DFT results

YScAlN3 (C2/m, monoclinic) was studied in PET-OMAD-S (machine-learned potential) (remark: without LO-TO splitting), where its maximum zone-center phonon frequency (no LO-TO splitting) equals 751 1/cm. hafnium monosilicide (Cmmm, orthorhombic) (on the lattice of TiSi) was studied in GGA-PBE (remark: without LO-TO splitting), where its maximum zone-center phonon frequency (no LO-TO splitting) equals 400 1/cm. Within GGA-PBEsol, WGe2 (I4/mmm) (remark: without LO-TO splitting) is found to have a maximum zone-center phonon frequency (no LO-TO splitting) of 269 1/cm. Within PET-MAD-S 1.6+D3(BJ) (machine-learned potential), GaAlAs2 (P3m1) (remark: without LO-TO splitting) is found to have a maximum zone-center phonon frequency (no LO-TO splitting) of 368 1/cm. Within MACE-MPA-0 (machine-learned potential), Li3Au (Fm-3m) (remark: without LO-TO splitting) is found to have a maximum zone-center phonon frequency (no LO-TO splitting) of 349 1/cm. Sn3Ge3Si2 (P3m1, trigonal) was studied in GFN1-xTB (tight binding) (remark: without LO-TO splitting), where its maximum zone-center phonon frequency (no LO-TO splitting) equals 422 1/cm. Na4SrSe2I2 (P4/mmm, tetragonal) was studied in GGA-PBEsol (remark: without LO-TO splitting), where its maximum zone-center phonon frequency (no LO-TO splitting) equals 256 1/cm. Within GGA-PBEsol, cubic antiperovskite Ca3SnO (+4.5% shear strain between [001] and [110]) (remark: without LO-TO splitting) is found to have a maximum zone-center phonon frequency (no LO-TO splitting) of 302 1/cm. SnSiO4 (P-3m1, trigonal) was studied in rigid-ion Morse (force field) (remark: without LO-TO splitting), where its maximum zone-center phonon frequency (no LO-TO splitting) equals 1100 1/cm. MoSeTe (R3m) was studied in r²SCAN+D3(BJ)-ATM (remark: without LO-TO splitting), where its maximum zone-center phonon frequency (no LO-TO splitting) equals 323 1/cm. Hf3ZrO8 (Pmm2) was studied in MACE-MPA-0+D3(BJ) (machine-learned potential) (remark: without LO-TO splitting), where its maximum zone-center phonon frequency (no LO-TO splitting) equals 703 1/cm. Within PET-OMat-S (machine-learned potential), Mn3Co3In2 (P-4m2, tetragonal) (remark: without LO-TO splitting) is found to have a maximum zone-center phonon frequency (no LO-TO splitting) of 246 1/cm. 2H-gallium antimonide (+1.2% uniaxial strain along [11-20]) was studied in SevenNet-l3i5 (machine-learned potential) (remark: without LO-TO splitting), where its maximum zone-center phonon frequency (no LO-TO splitting) equals 175 1/cm. Experimentally, GaSb (F-43m) has a highest zone-centre phonon of 226 cm⁻¹ (by Raman scattering, on a bulk sample). Within PET-MAD-S 1.6+D3(BJ) (machine-learned potential), ZrPtSe4 (P2/c, monoclinic) (+1% biaxial strain in the (100) plane, other dimensions held) (remark: without LO-TO splitting) is found to have a maximum zone-center phonon frequency (no LO-TO splitting) of 241 1/cm. Within GGA-PBEsol, NbWCN (Pmm2, orthorhombic) (-1.5% biaxial strain in the (010) plane) (remark: without LO-TO splitting) is found to have a maximum zone-center phonon frequency (no LO-TO splitting) of 691 1/cm. Within GGA-PBE, Ge2SSe3 (C2, monoclinic) (-0.8% uniaxial strain along [001]) (remark: without LO-TO splitting) is found to have a maximum zone-center phonon frequency (no LO-TO splitting) of 347 1/cm. GeSi5 (I-4m2, tetragonal) (-1.5% biaxial strain in the (001) plane) was studied in GFN1-xTB (tight binding) (remark: without LO-TO splitting), where its maximum zone-center phonon frequency (no LO-TO splitting) equals 451 1/cm. Ga2TeSe (R3m) was studied in PBE+D3(BJ) (remark: without LO-TO splitting), where its maximum zone-center phonon frequency (no LO-TO splitting) equals 287 1/cm. Within Stillinger-Weber (force field), Cd4SSeTe2 (Pm) (-1.5% biaxial strain in the (001) plane) (remark: without LO-TO splitting) is found to have a maximum zone-center phonon frequency (no LO-TO splitting) of 343 1/cm. Within MACE-MPA-0 (machine-learned potential), LaCoInGa (Cmmm, orthorhombic) (remark: without LO-TO splitting) is found to have a maximum zone-center phonon frequency (no LO-TO splitting) of 214 1/cm. Li3Au5 (P3m1) was studied in PET-OMat-S (machine-learned potential) (remark: without LO-TO splitting), where its maximum zone-center phonon frequency (no LO-TO splitting) equals 394 1/cm. Within PET-OMat-S (machine-learned potential), Ca2HgSb (Fm-3m, cubic) (remark: without LO-TO splitting) is found to have a maximum zone-center phonon frequency (no LO-TO splitting) of 148 1/cm. TaNbP2 (Imm2, orthorhombic) was studied in r²SCAN (remark: without LO-TO splitting), where its maximum zone-center phonon frequency (no LO-TO splitting) equals 400 1/cm. Within PBE+D4, α-quartz silicon dioxide (+2% biaxial strain in the (0001) plane) (remark: without LO-TO splitting) is found to have a maximum zone-center phonon frequency (no LO-TO splitting) of 1104 1/cm. As measured, unstrained SiO2 (P3221) has a highest zone-centre phonon of 1157 cm⁻¹ (1.5 K, infrared reflectivity fit). zinc-blende InP (F-43m) was studied in MACE-MPA-0 (machine-learned potential) (remark: without LO-TO splitting), where its maximum zone-center phonon frequency (no LO-TO splitting) equals 282 1/cm. As measured, InP (F-43m) has a highest zone-centre phonon of 308.2 cm⁻¹ (zincblende, 4.2 K, quoted from earlier work). HgZnSeTe (P3m1) was studied in PET-MAD-S 1.6 (machine-learned potential) (remark: without LO-TO splitting), where its maximum zone-center phonon frequency (no LO-TO splitting) equals 203 1/cm. A nanosheet of carbon (+2.4% biaxial strain in its plane) was studied in GFN1-xTB (tight binding) (remark: without LO-TO splitting), where its maximum zone-center phonon frequency (no LO-TO splitting) equals 1358 1/cm. Within rigid-ion Morse (force field), BaCaZr2O6 (Amm2, orthorhombic) (remark: without LO-TO splitting) is found to have a maximum zone-center phonon frequency (no LO-TO splitting) of 911 1/cm. Within PET-OMAD-S (machine-learned potential), PbCdTe2 (P3m1) (remark: without LO-TO splitting) is found to have a maximum zone-center phonon frequency (no LO-TO splitting) of 143 1/cm. BAlSb2 (P3m1, trigonal) was studied in GGA-PBEsol (remark: without LO-TO splitting), where its maximum zone-center phonon frequency (no LO-TO splitting) equals 541 1/cm. Within PET-OMAD-S+D3(BJ) (machine-learned potential), Hg3S2Se (C2, monoclinic) (remark: without LO-TO splitting) is found to have a maximum zone-center phonon frequency (no LO-TO splitting) of 328 1/cm. Within GGA-PBE, Zn2SSe (P3m1, trigonal) (remark: without LO-TO splitting) is found to have a maximum zone-center phonon frequency (no LO-TO splitting) of 316 1/cm.